First-principles data

formula & space group & system & method & remark & result & experiment \\
\hline
AuCuAl & Ama2 & - & r2SCAN & - & lattice constant a 4.496 Å; lattice constant b 4.649 Å; lattice constant c 8.242 Å & - \\
thortveitite-type Sc₂Ge₂O₇ & - & titanium-on-scandium substitution, 1 in every 6 substituted & r2SCAN & doubtful: the cell's symmetry or starting geometry may have kept it from a lower structure & lattice constant a 6.696 Å; lattice constant b 8.477 Å; lattice constant c 4.929 Å; mean distance from the doped site to its 6 nearest neighbours 2.037 Å; change in volume per atom -0.908 % & - \\
CuCNS & P63mc & Al substituting for Cu, 1 in 18 & r2SCAN & - & lattice constant a 3.777 Å; lattice constant c 10.95 Å; mean distance from the doped site to its nearest neighbour 1.819 Å; change in volume per atom -0.250 % & - \\
RhCo₆Pt & P4/mmm & copper-on-platinum substitution, 1 in every 4 substituted & PBEsol & - & lattice constant a 3.580 Å; lattice constant c 7.135 Å; mean distance from the doped site to its 12 nearest neighbours 2.496 Å; change in volume per atom -1.099 % & - \\
FeCo₃Pt₄ & I4/mmm & manganese-on-cobalt substitution (next to 4 Co and 8 Pt), 1 in every 12 substituted & PBEsol & - & lattice constant a 5.339 Å; lattice constant c 7.381 Å; mean distance from the doped site to its 12 nearest neighbours 2.673 Å; change in volume per atom 0.461 % & - \\
Ti₄Ru₅Ga & P4/mmm & aluminum-on-gallium substitution, 1 in every 4 substituted & r2SCAN & - & lattice constant a 3.063 Å; lattice constant c 15.16 Å; mean distance from the doped site to its 14 nearest neighbours 2.799 Å; change in volume per atom -0.058 % & - \\
Ba₂Mg₃Al & R3̄m & tin-on-aluminum substitution, 1 in every 4 substituted & r2SCAN & - & lattice constant a 6.410 Å; lattice constant c 15.99 Å; mean distance from the doped site to its 6 nearest neighbours 3.299 Å; change in volume per atom 0.407 % & - \\
FrAuCl₃ & I4/mmm & zinc-on-gold substitution (4-fold site), 1 in every 8 substituted & r2SCAN & - & lattice constant a 7.528 Å; lattice constant c 10.91 Å; mean distance from the doped site to its 4 nearest neighbours 2.339 Å; change in volume per atom -2.443 % & - \\
Ba₂Pt₄InSn & P3̄m1 & - & r2SCAN & - & lattice constant a 4.624 Å; lattice constant c 11.20 Å; density 10.32 g/cm³; mean distance to the nearest neighbour 2.853 Å; shortest distance between two atoms 2.713 Å & - \\
HfCoSi & Pnma & - & r2SCAN & - & lattice constant a 6.364 Å; lattice constant b 3.811 Å; lattice constant c 7.032 Å; density 10.34 g/cm³; mean distance to the nearest neighbour 2.445 Å; shortest distance between two atoms 2.314 Å & - \\
Tl₂ZrS₃ & P2₁/m & - & r2SCAN+rVV10 & - & lattice constant a 7.897 Å; lattice constant b 3.772 Å; lattice constant c 10.27 Å & a = 7.916, b = 3.765, c = 10.275 Å (on the paper's own axes) \\
Pt₃Ge₂ & Cmcm & rhenium-on-platinum substitution (10-fold site), 8.33% Re doping & r2SCAN & - & lattice constant a 3.478 Å; lattice constant b 12.15 Å; lattice constant c 7.635 Å; mean distance from the doped site to its 10 nearest neighbours 2.734 Å; change in volume per atom -0.352 % & - \\
Cu₂ZnSiSe₂Te₂ & C2 & antimony-on-silicon substitution, 1 in every 4 substituted & r2SCAN & - & lattice constant a 13.00 Å; lattice constant b 5.788 Å; lattice constant c 5.792 Å; mean distance from the doped site to its 4 nearest neighbours 2.768 Å; change in volume per atom 2.629 % & - \\
alpha-NaVO₃ & - & nitrogen-on-oxygen substitution (2-fold site), 1 in every 24 substituted & HSE06 & - & lattice constant a 10.62 Å; lattice constant b 9.758 Å; lattice constant c 5.923 Å; mean distance from the doped site to its 2 nearest neighbours 1.844 Å; change in volume per atom 0.898 % & - \\
LaNbSi₃ & P6₃/mmc & - & r2SCAN & - & lattice constant a 6.223 Å; lattice constant c 5.831 Å & - \\
RbZnP & P6₃/mmc & - & r2SCAN & - & lattice constant a 4.082 Å; lattice constant c 10.86 Å & - \\
Cs₂Ni₃S₄ & P6₃/mmc & arsenic-on-sulfur substitution (site 1 of 2), 1 in every 16 substituted & r2SCAN & - & lattice constant a 5.851 Å; lattice constant c 15.34 Å; mean distance from the doped site to its 3 nearest neighbours 2.317 Å; change in volume per atom 0.723 % & - \\
SnGe₅Si₂ & P3m1 & - & PBEsol & - & lattice constant a 4.020 Å; lattice constant c 26.67 Å & - \\
B2 CoAl & Pm-3m & Ta substituting for Co, 1 in 16 & r2SCAN & doubtful & lattice constant a 2.867 Å; mean distance from the doped site to its 8 nearest neighbours 2.624 Å; change in volume per atom 4.721 % & - \\
LiLa₂FeO₆ & R3̄ & lutetium-on-lanthanum substitution, 12.5% Lu doping & HSE06 & not the ground state & lattice constant a 5.447 Å; lattice constant c 13.02 Å; mean distance from the doped site to its 9 nearest neighbours 2.555 Å; change in volume per atom -0.270 % & - \\
Ta₆W₅Mo & Immm & - & r2SCAN & - & lattice constant a 4.559 Å; lattice constant b 6.447 Å; lattice constant c 13.69 Å & - \\
WSTe & P6₃mc & - & rev-vdW-DF2 & - & lattice constant a 3.347 Å; lattice constant c 13.14 Å; density 8.952 g/cm³; mean distance to the nearest neighbour 2.535 Å; mean spacing of the layers 6.568 Å & - \\
Ta₂PtNiCu₂Al₂ & P4̄m2 & - & r2SCAN & - & lattice constant a 4.268 Å; lattice constant c 6.235 Å; density 11.65 g/cm³; mean distance to the nearest neighbour 2.617 Å; mean distance from Ni to its 8 nearest neighbours 2.603 Å & - \\
AgCuNiSn & Ama2 & - & r2SCAN & - & lattice constant a 4.355 Å; lattice constant b 8.904 Å; lattice constant c 6.211 Å & - \\